Calculated properties

Task: estimate the vdW-DF-cx result for CuAl2O4 spinel.
Answer: magnetic moment 0.14 μB/atom

As measured, LaPd2As2 (I4/mmm) has a Debye temperature of 261 K (calorimetric, low-temperature specific heat).
Task: estimate the HSE result for ThCr2Si2-type LaPd2As2.
Answer: Debye temperature 289 K

When ZnO (P63mc) is measured, the electronic permittivity is 3.72.
Q: What does BLYP give for zinc oxide (ZnO)?
A: The electronic permittivity is 5.05.

Experimentally, TeO2 (P41212) has an optical gap of 3.75 eV (α).
Task: estimate the r²SCAN0 result for α-TeO2.
Answer: calculated band gap 5.29 eV

Experiment gives MgCr2O4 (Fd-3m) a = 8.333 Å (picrochromite, spinel, 299 K, X-ray diffraction).
Q: What does r²SCANh give for MgCr2O4 [Fd-3m]?
A: The lattice constant a is 8.317 Å.

When HgSe (F-43m) is measured, the highest zone-centre phonon is 133 cm⁻¹ (90 K, Raman scattering).
Q: What does HSE06+D3 give for tiemannite (HgSe) (remark: without LO-TO splitting)?
A: The highest zone-center phonon is 133 cm-1.

Measurements on KMgF3 (Pm-3m) find a bulk modulus of 75.11 GPa (cubic perovskite, 293 K, adiabatic, from single-crystal elastic constants, ultrasonic pulse).
Q: What does RPBE give for perovskite KMgF3 [Pm-3m]?
A: The bulk modulus is 57 GPa.

Experimentally, Co2MnGe (Fm-3m) has an ordered moment of 0.75 μB (for Co, spin moment, neutron scattering) and an ordered moment of 3.25 μB (for Mn, XMCD).
Q: What does r²SCAN0 give for full-Heusler Co2MnGe?
A: The spin moment of Co is 1.83 μB and the spin moment of Mn is 4.01 μB.

Q: What does r²SCAN give for rubidium copper chloride (Rb2CuCl4) [Cmce]?
A: The elastic constant C66 is 5.1 GPa.

In the lab, V5O9 (P-1) shows a formation enthalpy of -3380.4 kJ/mol, or -2.5025 eV/atom (298 K).
Task: estimate the SCAN result for Magnéli phase V5O9 [P-1].
Answer: formation energy -2.71 eV/atom

Experimentally, CrSb2 (Pnnm) has a volume of 22.59 Å³/atom (diffraction).
Task: estimate the PBE+U result for chromium antimonide (CrSb2) [Pnnm].
Answer: volume 25.3 Å³/atom

Experiment gives RuO2 (P42/mnm) a formation enthalpy of -72.8 kcal/mol, or -1.05 eV/atom (298 K).
Q: What does HSE give for ruthenium oxide (RuO2) [Pa-3]?
A: The formation energy is -0.96 eV/atom.

Experiment gives MnSiO3 (P21/c) a volume of 11.39 Å³/atom (diffraction).
Q: What does HSE06+D3 give for MnSiO3 clinopyroxene (remark: D3 may have made this false)?
A: The volume is 11.2 Å³/atom.

In experiments on MnCO3 (R-3c), the C33 is 133 GPa (Brillouin scattering), the C44 is 44.5 GPa (Brillouin scattering) and the C66 is 66 GPa (Brillouin scattering).
Task: estimate the revPBE result for calcite-type MnCO3.
Answer: elastic constant C33 105 GPa, elastic constant C44 28.8 GPa and elastic constant C66 46.3 GPa

Experimentally, Ba3InS4Cl (I4/mcm) has a = 8.361, c = 14.381 Å (296 K, diffraction).
Q: What does GGA-PBEsol give for Ba3InS4Cl [I4/mcm]?
A: The lattice constant a is 8.254 Å and the lattice constant c is 14.326 Å.

Task: estimate the GGA-PBEsol result for C14 ZrAl2.
Answer: volume 17.3 Å³/atom

Task: estimate the r²SCAN+D4 result for trigonal Li2ZrF6.
Answer: calculated band gap 7.50 eV

Experimentally, ZnS (P63mc) has a bulk modulus of 80 GPa (energy-dispersive x-ray diffraction in a diamond anvil cell).
Q: What does BEEF-vdW give for wurtzite ZnS [P63mc]?
A: The bulk modulus is 66 GPa.

Task: estimate the GGA-PBE result for Sc2Al intermetallic [P63/mmc].
Answer: spin moment of Sc 0.00 μB

Q: What does HSE06+D3 give for GdFeO3 [Pnma]?
A: The elastic constant C33 is 317 GPa, the elastic constant C44 is 98.4 GPa and the elastic constant C66 is 123 GPa.

When AgGaSe2 (I-42d) is measured, the bulk modulus is 59.8 GPa (chalcopyrite).
Task: estimate the PBE0 result for chalcopyrite AgGaSe2 [I-42d].
Answer: bulk modulus 56 GPa

Q: What does LAK give for ilmenite-type NaBiO3?
A: The formation energy is -1.24 eV/atom.

As measured, KIO3 (triclinic, P1) has a refractive index of 1.8343 (single crystal, at 589 nm, greatest principal value, 298 K).
Q: What does GGA-PBEsol give for rhombohedral KIO3 (remark: of the electrons alone, at long wavelengths)?
A: The refractive index is 2.02 and the birefringence is 0.162.

Task: estimate the r²SCAN result for rock-salt TiN [Fm-3m].
Answer: magnetic moment 0.00 μB/atom

Q: What does revPBE give for ScAg2 intermetallic [I4/mmm]?
A: The formation energy is -0.30 eV/atom.

Task: estimate the G0W0 and the Wannier-Mott model, for the lowest exciton, which may be dark or indirect result for cesium lutetium selenide (CsLu7Se11) [Cmce] (after r2SCAN+rVV10 structural relaxation) (remark: estimated for the indirect exciton, with the direct one at 2.81 eV, and with the binding by the Wannier–Mott model).
Answer: calculated optical gap 2.70 eV

Experiment gives KHF2 (I4/mcm) a highest zone-centre phonon of 1450 cm⁻¹ (infrared absorption between 90 and 293 K).
Task: estimate the PBEsol, harmonic, on the crystal relaxed again in that result for α-KHF2 [I4/mcm] (remark: without LO-TO splitting).
Answer: highest zone-center phonon 1573 cm-1

As measured, TiO2 (I41/amd) has a band gap of 3.2 eV (anatase, bulk value).
Q: What does vdW-DF-cx give for anatase TiO2 [I41/amd]?
A: The calculated band gap is 2.06 eV.

Task: estimate the evGW0 result for vacancy-ordered double perovskite Rb2SnBr6 [Fm-3m] (after r2SCAN+rVV10 structural relaxation).
Answer: calculated band gap 3.79 eV

In experiments on CePO4 (P21/c), b = 7.025 Å (powder X-ray diffraction, on the paper's own axes).
Task: estimate the revPBE+D3 result for CePO4 [P21/c].
Answer: lattice constant a 6.484 Å, lattice constant b 7.042 Å, lattice constant c 8.232 Å and cell angle β 126.33 degrees

In experiments on Tl2Ba2CaCu2O8 (I4/mmm), a = 3.855, c = 29.318 Å (some Tl/Ca site mixing).
Q: What does revTPSS give for Tl-2212 (Tl2Ba2CaCu2O8)?
A: The lattice constant a is 3.844 Å and the lattice constant c is 29.890 Å.

In experiments on Cs2HgSn3Se8 (P212121), the band gap is 1.96 eV (orthorhombic).
Task: estimate the r²SCANh result for Cs2HgSn3Se8 [P212121] (on the r2SCAN+rVV10 structure).
Answer: calculated band gap 1.94 eV